Computed values

| Compound | Space group | Case | Functional | Remark | Result | measured |
|---|---|---|---|---|---|---|
| rock-salt magnesium telluride | - | (110) surface plane | r2SCAN+rVV10 | - | surface energy 0.6 J/m² | - |
| Gd3Si2O8Br | Ima2 | - | r2SCAN meta-GGA | - | largest atomic moment 6.88 μB; magnetisation 0.00 T; lead of parallel spins over the best other order -2 meV per magnetic atom | - |
| In3Te2 | R-3m | (0001) surface plane | RPBE | - | work function 4.0 eV | - |
| YAgTe2 | R-3m | - | r2SCAN+rVV10 | - | density 6.50 g/cm³; energy above competing phases 61 meV/atom; cohesive energy 4.14 eV/atom | YAgTe2 (trigonal, CuScS2 type, P3m1): density 6.6 g/cm³ (X-ray) |
| In2GeS | I-42d | - | r2SCAN+rVV10 | - | density 5.06 g/cm³; energy above competing phases 32 meV/atom; cohesive energy 3.42 eV/atom | - |
| hafnium oxide | Pca21 | Ni_{i} | r2SCAN meta-GGA | - | binding energy of one added Ni atom -4.10 eV; volume that one added Ni atom takes up 7.8 Å³; change of the cell's net moment with one Ni atom added 0.00 μB | - |
| Hf5RhSb2 | I4/mcm | - | DFT-LDA | - | volume 20 Å³ per atom | - |
| Mg3NiO4 | Pm-3m | (100) surface plane | r2SCAN+U+rVV10 | - | surface energy 1.3 J/m² | - |
| Al7VSi8O28 | P1 | - | r2SCAN meta-GGA | - | density 3.23 g/cm³; energy above competing phases 19 meV/atom; cohesive energy 6.43 eV/atom | - |
| Ca3CePt4 | I4/mmm | (100) surface | the study of a molecule's splitting in DFT (r2SCAN, on a path from the gas that only a learned potential relaxed) | on (100) | barrier to splitting gaseous H2S in r2SCAN 0.00 eV | - |
| K2Hg2NiBr8 | C2/m | - | r2SCAN+rVV10 | - | net magnetic moment 0.0 μB per atom | - |
| LiHg3 | P63/mmc | (10-10) surface plane | DFT (PBEsol) | - | surface energy 0.4 J/m² | - |
| Be35MoO36 | P3m1 | - | r2SCAN0 | - | density 3.27 g/cm³; energy above competing phases 92 meV/atom | - |
| Ca16Mg7FeBi16 | P1 | - | r2SCAN+rVV10 | - | bulk modulus 34 GPa | - |
| Zr5As2Te4 | R-3m | - | r2SCAN+D4 | - | volume 25 Å³ per atom | - |
| Li2HgSiO4 | Pmn21 | - | r2SCAN+rVV10 | - | shear modulus 42 GPa; Young's modulus 109 GPa | - |
| L10 VIr | P4/mmm | (101) surface | r2SCAN meta-GGA | - | surface energy 2.4 J/m² | - |
| SmTiO3Cl | C2/m | - | r2SCAN meta-GGA | - | volume 16 Å³ per atom | volume 15.44 Å³/atom (diffraction) |
| Hg27OS26 | F-43m | - | HSEsol | - | net magnetic moment 0.0 μB per atom | - |
| MgAu2F8 | P21/c | - | r2SCAN meta-GGA | - | volume 14 Å³ per atom | volume 14.02 Å³/atom (diffraction) |
| Ti2MoIr | Fm-3m | (210) surface | r2SCAN meta-GGA | - | surface energy 2.9 J/m² | - |
| RbNa3Ag8 | P3m1 | - | r2SCAN meta-GGA | - | formation energy 0.0 eV per atom | - |
| Gd2MgO4 | Pnma | - | r2SCAN meta-GGA | - | bulk modulus 86 GPa | - |
| Ca3Cr2Ti3O12 | Ia-3d | - | r2SCAN+U | - | calculated band gap 3.1 eV | - |
| Mg32Si15As | Im-3m | - | r2SCANh | - | density 2.09 g/cm³; energy above competing phases 9 meV/atom | - |
| Mg2Cd2TeSe3 | C2 | - | derived from HSE06, and from the study of doping limits (r2SCAN+rVV10, against HSE06's band edges) | - | span between the two doping limits 2.50 eV | - |
| KCuTiTe3 | Cmcm | - | r2SCAN+rVV10 | - | bulk modulus 32 GPa | - |
| L12 FePd3 | - | (221) surface plane | r2SCAN meta-GGA | - | surface energy 1.8 J/m² | - |
| Sr7Pb3N2 | I4/mmm | - | r2SCAN meta-GGA | - | volume 31 Å³ per atom | - |
| Na3Y(CO3)3 | Ama2 | - | HSE06 hybrid DFT | - | calculated band gap with spin-orbit coupling 6.97 eV | - |
| CuGe2P3 | Cc | - | HSE06 hybrid DFT | - | calculated band gap 0.7 eV | CuGe2P3 (phase not stated): band gap 0.9 eV (298 K) |
| half-Heusler ScNiSb | - | - | r2SCAN meta-GGA | another defect is cheaper | energy of the cheapest swap of two unlike atoms 6.48 eV | - |